At the LC-ωPBE level, orthorhombic germanium selenide (after r2SCAN+rVV10 structural relaxation) shows a theoretical VBM–CBM gap of 5.43 eV. Measurements on it find a band gap of 1.2 eV (optical).
According to G₀W₀@r2SCAN, monoclinic Tl2Hg3Se4 (C2/c, no. 15) (after r2SCAN+rVV10 structural relaxation) has a theoretical VBM–CBM gap of 1.97 eV. When it is measured, the optical gap is 1.57 eV (at an unstated temperature).